In4Ga2P3As3 (Cm) | PET-OMAD-S (machine-learned potential) | volume: 24.9 Å³ per atom
CdGa2As2 (Cmmm) | DFT (PBE) (remark: doubtful) | density of states within about 0.2 eV of the Fermi level: 0.377 states/eV per atom
β-silicon nitride, +0.75% biaxial strain in the (0001) plane | GFN1-xTB (tight binding) | volume: 11.4 Å³ per atom [measured: unstrained Si3N4 (P63/m): volume 10.39 Å³/atom (150 K, diffraction)]
Sr$_{2}$ZrNbO$_{6}$ (P4/mmm) | SevenNet-0 (machine-learned potential) | elastic constant C44: 53.45 GPa